DFT results

Q: What does HSE06 give for ZrHfCa2SbP3 [Pm]?
A: The density of states within about 0.4 eV of the Fermi level is 0.121 states/eV per atom and the energy of mixing from Ca2HfZrSb4 and Ca2HfZrP4 in the P2/m structure is 47.24 meV/atom.

Q: What does N12 give for InSc2CuN [P4/mmm] (remark: without LO-TO splitting)?
A: The highest zone-center phonon is 427 cm⁻¹.

Task: estimate the B1WC result for Zn2Hg2Se3Te [Pm].
Answer: theoretical smallest direct gap 0.708 eV

Q: What does r²SCAN give for In2La4CaSrN2 [I4/mmm] (ε_[110] = +2.4%, uniaxial)?
A: The volume is 27.2 Å³ per atom.

Q: What does r²SCAN give for stannic oxide (SnO2) [Ama2]?
A: The lowest optical phonon at the zone centre (negative if imaginary) is 11.51 cm⁻¹.

Task: estimate the LDA result for Al2In3PAs4 [R3m].
Answer: electron effective mass 0.04 electron masses

Q: What does HSE06 give for Al3Ta2 [C2/m]?
A: The density of states within about 0.2 eV of the Fermi level is 0.294 states/eV per atom.

Q: What does PBEsol give for LuScTa2O8 [C2]?
A: The theoretical band gap is 3.82 eV.

Task: estimate the PBEsol result for TaIn2AsO8 [Cmmm] (cell parameters taken from Ga2TaAsO8).
Answer: lowest optical phonon at the zone centre (negative if imaginary) -158.4 cm⁻¹, mean electronic relative permittivity 4.783 and long-wavelength refractive index (mean over directions) 2.187

Q: What does LDA give for Bi4P2S3 [P-3m1]?
A: The shear modulus (Hill average) is 38.70 GPa, the Young's modulus (Hill average) is 94.05 GPa, the elastic constant C11 is 127.7 GPa, the elastic constant C12 is 31.25 GPa and the elastic constant C13 is 32.77 GPa.

Task: estimate the PBEsol result for 15R-ZnS [R3m] (-0.8% biaxial strain in the (0001) plane).
Answer: static dielectric constant 8.8
When unstrained ZnS (phase not stated) is measured, the static permittivity is 8.32.

Q: What does r²SCAN give for Bi2Na2O2SSe [P4mm] (uniaxially strained by +1.5% along [001], zero transverse strain)?
A: The energy relative to the unstrained cell is 1.258 meV/atom and the uniaxial stress, positive in tension is 1.391 GPa.

Q: What does r²SCAN give for RuNiLaGe2 [I-4m2]?
A: The volume is 18.1 Å³ per atom.

Task: estimate the r²SCAN result for fluorite-type magnesium fluoride.
Answer: theoretical smallest direct gap 8.077 eV
Measurements on MgF2 (P42/mnm) find a band gap of 12.4 eV (reflectance).

Q: What does r2SCAN+SOC give for Au5Pt [Cmmm] ((100) in-plane biaxial strain of -1.2%)?
A: The volume is 16.9 Å³ per atom.

Q: What does PBEsol give for In2Ga2AsP2Sb [P2] (at 2 GPa)?
A: The lowest optical phonon at the zone centre (negative if imaginary) is 47.56 cm⁻¹.

Task: estimate the CAM-B3LYP result for Pb2HfGeO8 [Pmmm] (cell parameters taken from HfSn2GeO8).
Answer: theoretical smallest direct gap 5.329 eV

Task: estimate the LDA result for CsWBr6 [R-3m].
Answer: density of states within about 0.2 eV of the Fermi level 1.010 states/eV per atom

Q: What does PBEsol give for HgZnS2 [Pna21] (-1% biaxial strain in the (001) plane)?
A: The energy relative to the unstrained cell is 1.683 meV/atom and the mean in-plane stress, positive in tension is -1.231 GPa.

Q: What does PBEsol give for TlYGeBr6 [P312]?
A: The bulk modulus is 16 GPa.

Task: estimate the revTPSS result for SnLiY2 [P4/mmm].
Answer: theoretical band gap 0.00 eV

Task: estimate the LDA result for CaZnOS [P63mc] (-0.75% uniaxial strain along [11-20]).
Answer: volume 16.4 Å³ per atom

Task: estimate the PET-MAD-S 1.6 (machine-learned potential) result for La4Te2Se2H3F [Cm].
Answer: formation energy -2.00 eV per atom

Task: estimate the PET-OMat-S (machine-learned potential) result for CuTa2 [Fmmm].
Answer: bulk modulus 171 GPa

Task: estimate the r²SCAN result for Ti2MoGe2Si4 [C222].
Answer: volume 14.3 Å³ per atom

Task: estimate the PET-MAD-S 1.6 (machine-learned potential) result for RhAgRb2H6 [P-3m1].
Answer: lowest optical phonon at the zone centre (negative if imaginary) 48.81 cm⁻¹

Task: estimate the PBEsol result for Cd4SeTe3 [Pm] (remark: without LO-TO splitting).
Answer: highest zone-center phonon 175 cm⁻¹

Q: What does PBEsol give for ordered Ba0.5Sr0.25Ca0.25 [F-43m] (remark: without LO-TO splitting)?
A: The highest zone-center phonon is 113 cm⁻¹.

Task: estimate the r2SCAN+rVV10+SOC result for CdLi2SiSeTe3 [Cm] (remark: doubtful).
Answer: hole mass (harmonic mean over directions) 0.714 m_e

Q: What does PBEsol give for LaGaSe2 [P21] (+3% biaxial strain in the (001) plane)?
A: The volume is 25.0 Å³ per atom.

Task: estimate the PBEsol result for ScCaLiF6 [P3] (remark: doubtful).
Answer: electron effective mass 4.33 electron masses

Q: What does rev-vdW-DF2 give for TaS2H [R3m]?
A: The lowest optical phonon at the zone centre (negative if imaginary) is 255.8 cm⁻¹.